Simulation summary

We ran r2SCAN meta-GGA on ordered Sn0.25Si0.25Ge0.5 [P-4m2] and found that its volume is 25 Å³ per atom. When Mo substituting for Ta in TaVC2 [R-3m] (1 in 7) is calculated with r2SCAN meta-GGA, the density of states within about 0.4 eV of the Fermi level is 0.383 states/eV per atom. When delafossite copper indium oxide is calculated with PET-OMAD-S (machine-learned potential), the volume is 14 Å³ per atom. When CuInO2 (R-3m) is measured, the volume is 13.60 Å³/atom (diffraction). We ran DFT (PBEsol) on the (010) face of ordered Sc0.75In0.25N [C2/m] (4.8 Å film) and found that its surface energy is 2.8 J/m². We ran DFT (PBE) on Mg4CdS5 [I-4m2] and found that its mean electron mass is 0.25 electron masses. We ran PET-MAD-S 1.6 (machine-learned potential) on the (010) face of WGeSi [Cmcm] (8.1 Å film) and found that its surface energy is 1.6 J/m². When O replacing F in silver tetrafluoroaurate [I4/mcm] (12.5% O) is calculated with revTPSS, the theoretical widest gap near the Fermi level is 0.313 eV and the theoretical gap between filled and empty levels is 0.245 eV. We ran r2SCAN+SOC on Cl substituting for Ga (next to 2 Ge) in Ga13Ge2 [R-3m] (1 in 26) (remark: doubtful: it includes the strain energy of another functional's geometry) and found that its substitution energy is -1.2 eV. We ran PW91 on the (100) face of Zr6CN5 [C2/m] (4.8 Å film) (remark: doubtful: it includes the strain energy of another functional's geometry) and found that its surface energy is 2.7 J/m². When the (100) face of B27 titanium monosilicide (9.8 Å film) is calculated with DFT (PBE), the work function is 3.0 eV. We ran DFT (PBEsol) on Co replacing Mn in manganese aluminium boride MAB phase [Cmmm] (1 in 10) and found that its lattice constant a is 2.878 Å, its lattice constant b is 11.00 Å, its lattice constant c is 2.791 Å, its mean distance from the doped site to its 6 nearest neighbours is 2.131 Å and its change in volume per atom is 0.109 %. When a neutral Ag antisite on the S site in disilver sulfide [Cmcm] (under -1% of biaxial strain in the (001) plane, 24-atom cell, S-rich) is calculated with PBE+D3(BJ) (remark: doubtful: it includes the strain energy of another functional's geometry), the defect formation energy is 1.5 eV. When Cr2VO4 [Fd-3m] is calculated with PET-OMat-S (machine-learned potential), the volume is 11 Å³ per atom. When the (100) face of orthorhombic perovskite magnesium metagermanate (5.1 Å film) is calculated with DFT (PBEsol), the theoretical band gap is 2.2 eV. When bulk MgGeO3 (Pbca) is measured, the optical gap is 5.68 eV (polycrystal, 295 K, diffuse reflectance). We ran r2SCAN meta-GGA on the (100) face of orthorhombic molybdenum digermanide (6.3 Å film) (remark: doubtful: it includes the strain energy of another functional's geometry) and found that its surface energy is 1.9 J/m². When the (11-20) face of AgCuZn3 [P3m1] (8.5 Å film) is calculated with PET-OMAD-S (machine-learned potential), the surface energy is 1.0 J/m². We ran HSE06@PBE on a sheet of 4H-stannic sulfide [P6_3mc] (2 layers) and found that its theoretical band gap is 2.2 eV. As measured, bulk SnS2 (4-layer polytype, P63mc) has a band gap of 2.22 eV (optical absorption). We ran PBEsol+U on P replacing N (next to 2 Ti and 4 Zr) in ordered Zr0.5Ti0.5N [P4/mmm] (1 in 16) and found that its density of states within about 0.4 eV of the Fermi level is 0.416 states/eV per atom. When Hf4CN [Cmmm] is calculated with DFT (PBE), the lattice constant a is 7.597 Å, the lattice constant b is 7.614 Å, the lattice constant c is 3.305 Å, the density is 12.86 g/cm³, the mean distance to the nearest neighbour is 2.253 Å and the shortest distance between two atoms is 2.251 Å. When a neutral Ga-on-Al antisite (site 1 of 2) in GaAlAs2 [P1] (36-atom cell) is calculated with HSE06 hybrid DFT, the theoretical widest gap near the Fermi level is 1.765 eV and the theoretical gap between filled and empty levels is 1.765 eV. We ran DFT (PBEsol) on a neutral Co antisite on the Ni site (site 1 of 2) in CoNi3Si8 [Pmmm] (24-atom cell) and found that its density of states within about 0.4 eV of the Fermi level is 0.171 states/eV per atom. When Ti substituting for V in VZn3 [Pm-3m] (1 in 8) is calculated with RPBE, the density of states within about 0.4 eV of the Fermi level is 0.522 states/eV per atom. When Ti2AuCu [P4mm] is calculated with DFT (PBEsol), the energy of formation is -0.3 eV per atom. When neutral interstitial P in zinc-blende gallium monophosphide (32-atom cell, Ga-rich) is calculated with DFT (PBE), the defect formation energy is 4.7 eV.